Nb3N (P-6m2, #187) by DFT (PBEsol) => DOS near E_F (about ±0.2 eV) 0.715 states/eV per atom, mean Fermi velocity ⟨v_F⟩ 4.029 10⁵ m/s
ordered Sn0.375Si0.625 (R3m, #160), at 4 GPa by MACE-MPA-0 (machine-learned potential) (remark: without LO-TO splitting) => highest Γ-point phonon frequency 430 1/cm
L12 TiPd3 (Pm-3m), -3% uniaxial strain along [111] by hybrid DFT (HSE06) => DOS near E_F (about ±0.2 eV) 0.290 states/eV per atom, mean Fermi velocity ⟨v_F⟩ 3.279 10⁵ m/s, elastic strain energy 13.11 meV atom⁻¹, stress along the uniaxial loading direction (positive for tension) -9.559 GPa
Ca3P2 (P-3m1) by PBE0 => computed min. direct gap 3.115 eV
ordered CaS0.5Te0.5 (R3m, #160) by hybrid DFT (HSE06) => computed min. direct gap 2.993 eV
RbKMgCl4 (I4mm, #107) by OFR2 => V/N 27.0 A^3/atom
BiSbSTe2 (P2/m, #10) by r²SCAN+D3(BJ) => V/N 30.9 A^3/atom
Pb4MgSe2Te3 (R3m, #160) by DFT (PBEsol) => average electron effective mass 0.19 m0
Fe3Al (Fm-3m), +1.2% biaxial strain in the (111) plane by PBEsol+DMFT => largest persistent d-electron local moment in the paramagnet 2.315 Bohr magnetons, maximum equal-time d-shell moment 2.611 Bohr magnetons
MgSc3Fe2 (P4/mmm, #123) by optB88-vdW => DOS near E_F (about ±0.4 eV) 1.034 states/eV per atom
Ba4TlIn3Sb4 (Cm) by DFT (PBEsol) (remark: doubtful) => average electron effective mass 0.42 m0
Ca3MgTe4 (Pm-3m, #221) by optB88-vdW => V/N 31.3 A^3/atom
ordered As0.5P0.5Bi2 (Cm, #8) by DFT-LDA => computed E_g 0.00 eV
Sc2SnGeO7 (Cm, #8) by sX-LDA => computed E_g 5.18 eV
Ru3AgCu2 (P4/mmm, #123) by DFT-LDA => DOS near E_F (about ±0.2 eV) 1.424 states/eV per atom
BaSbSi (P-6m2) by vdW-DF3-opt2 => DOS near E_F (about ±0.2 eV) 0.560 states/eV per atom, mean Fermi velocity ⟨v_F⟩ 6.028 10⁵ m/s
Ti2GeSi2 (Immm, #71) by PET-OMat-S (machine-learned potential) => E_form -0.47 eV atom⁻¹
MgY2Rh2 (Immm, #71), at 6 GPa by optPBE-vdW => computed E_g 0.00 eV
Ca2HgO3 (R-3m, #166) by DFT (PBEsol) => min. optical phonon freq. at Γ (imag. as negative) 97.02 1/cm
CoIn2SnBi (P3m1, #156) by DFT (r2SCAN) => DOS near E_F (about ±0.2 eV) 0.566 states/eV per atom
Zr3Pt2NiGa3 (P-62m, #189) by r²SCAN-L => DOS near E_F (about ±0.2 eV) 0.258 states/eV per atom
RbCdYBr5Cl (P1, #1), +1% uniaxial strain along [001] by DFT (PBEsol) => V/N 36.3 A^3/atom
Y4Si3GeO14 (Pm, #6) by DFT (PBEsol) => V/N 13.0 A^3/atom
zinc-blende CdTe (F-43m) by DFT (r2SCAN) (remark: without LO-TO splitting) => highest Γ-point phonon frequency 137 1/cm [measured: highest zone-centre phonon = 141 cm⁻¹ (Raman scattering)]
GaAlP2 (Pmn21) by r²SCAN+D4+SOC (remark: doubtful: it includes the strain energy of another functional's geometry) => E_form -0.62 eV atom⁻¹
Sr2IrRhN2 (Pmmm, #47) by DFT (PBEsol) => E_form -0.62 eV atom⁻¹
LaAuZnGa2 (I-4m2, #119) by LAK (remark: doubtful: it includes the strain energy of another functional's geometry) => E_form -0.63 eV atom⁻¹
CuGa2AsS2 (I-4m2), -2% uniaxial strain along [100] by DFT (r2SCAN) => computed E_g 0.42 eV
CaIn2Se4 (I422) by DFT (PBEsol) => C13 17.41 GPa, C33 99.31 GPa, C44 16.11 GPa, Poisson's ratio (Hill) 0.302, longitudinal acoustic velocity (polycrystalline average) 3.262 km/s, v_t (polycrystal) 1.737 km/s
SbLaO3 (R3m) by DFT (PBEsol) => bulk elastic modulus 51 GPa
Ca2BiCl (R-3m, #166) by DFT (r2SCAN) => computed E_g 0.91 eV
Fr2NaGaCl3F3 (Fmm2) by r²SCAN+D3(BJ)-ATM => orientationally averaged electronic relative permittivity ε_r,∞ 2.559, n_avg (long-wavelength limit, mean over directions) 1.600